Compound & Symmetry & Functional & Result & expt. \\
\hline
MoAsTeSe & P-3m1 & r2SCAN+D4 & E$_f$ -0.37 eV per atom & - \\
Au$_2$MgY & Fm$\bar{3}$m & r2SCAN & E$_f$ -0.81 eV per atom & - \\
InBe$_2$CuTe$_4$ & I$\bar{4}$2m & r2SCAN & calculated band gap 1.04 eV & - \\
InPd$_2$La & P6$_3$/mmc & r2SCAN & magnetic moment 0.00 μ_B/atom & - \\
BiTe & Fm$\bar{3}$m & r2SCAN & volume 33.8 Å^3/atom & volume 33.85 Å³/atom (diffraction) \\
PdZr$_2$H$_2$ & I4/mmm & anisotropic Eliashberg theory in PBEsol & T$_c$ obtained by solving the anisotropic Eliashberg equations 2.5 K & - \\
Sc$_2$Zn$_5$Na$_2$S$_9$ & P3m1 & r2SCAN & volume 19.9 Å^3/atom & - \\
NiLa$_2$I$_2$ & P$\bar{6}$m2 & r2SCAN & volume 37.6 Å^3/atom & - \\
Li$_4$Na$_2$Br$_3$Cl$_3$ & Cm & PBEsol & volume 24.8 Å^3/atom & - \\
AlO$_2$H & R3m & r2SCAN+rVV10, at 0 K, by one route & spontaneous polarization 39.4 μC/cm² & - \\
HBO$_2$ & P2$_1$2$_1$2$_1$ & r2SCAN & magnetic moment 0.00 μ_B/atom & - \\
In$_2$Na & P6$_3$/mmc & r2SCAN & magnetic moment 0.00 μ_B/atom & - \\
CdCaPI & P6$_3$mc & r2SCAN & E$_f$ -1.08 eV per atom & - \\
CsCl-type MgTm & - & PBEsol, quasi-harmonic to first order & α$_L$ (directional mean, 300 K, PBEsol) 14.7 ppm/°C; DFT-PBEsol average linear TEC in the range 300–1000 K 15.3 ppm/°C; thermodynamic Gruneisen parameter γ$_{th}$ from PBEsol at room temperature 1.25; PBEsol thermal pressure coefficient at room temperature 1.99 MPa/K & - \\
Ra2IrH4 & I4/mmm & r2SCAN & magnetic moment 0.00 μ_B/atom & - \\
InZrH & P$\bar{6}$m2 & linear response in r2SCAN & electron-phonon coupling constant 0.32 & - \\
Ag$_2$Sr & Imma & r2SCAN+rVV10 & E$_f$ -0.26 eV per atom & - \\
In$_3$Y$_5$ & I4/mcm & r2SCAN & signed spin polarisation of the current (majority +, minority −) 12 %; minimum directional plasma frequency 1.40 eV; maximum plasma frequency over all directions 2.99 eV; resistivity scaling figure of merit ρ$_0$ × λ 39.4 10⁻¹⁶ Ω m²; (ρλ)_min (best transport axis) 22.0 10⁻¹⁶ Ω m²; product of bulk resistivity and mean free path along the least favourable axis 65.2 10⁻¹⁶ Ω m² & - \\
ReLiN$_2$ & R3m & r2SCAN & E$_f$ -0.66 eV per atom & - \\
KSn2S4 & C2/m & r2SCAN & E$_f$ -0.71 eV per atom & - \\
Ti2TaMo4 & R-3m & r2SCAN & imaginary part of the interband dielectric function averaged over 800–2500 nm 52.5; average C$_{abs}$/V of a small sphere in water (λ = 700–1350 nm) 3.9 μm² per μm³; average C$_{abs}$/V of a small sphere in water (λ = 400–700 nm) 11.0 μm² per μm³ & - \\
Sc$_3$Li$_{10}$TeBr$_{17}$ & P2/m & r2SCAN & electronic part of the relative permittivity (ε$_{el}$) 3.59; lowest optic-mode frequency ω$_{opt}$,min 12 1/cm; max. Gamma-point phonon frequency (incl. LO/TO splitting) 366 1/cm; maximum principal refractive index n$_{max}$ 1.93; largest principal component of the Born dynamical charge on scandium 3.91 e & - \\
La2MgPtO6 & P21/c & HSE06 & calculated lowest direct bandgap 3.90 eV & - \\
AgKF$_4$ & C2/m & r2SCAN & volume 16.9 Å^3/atom & AgKF4 (I4/mcm): volume 16.46 Å³/atom (diffraction) \\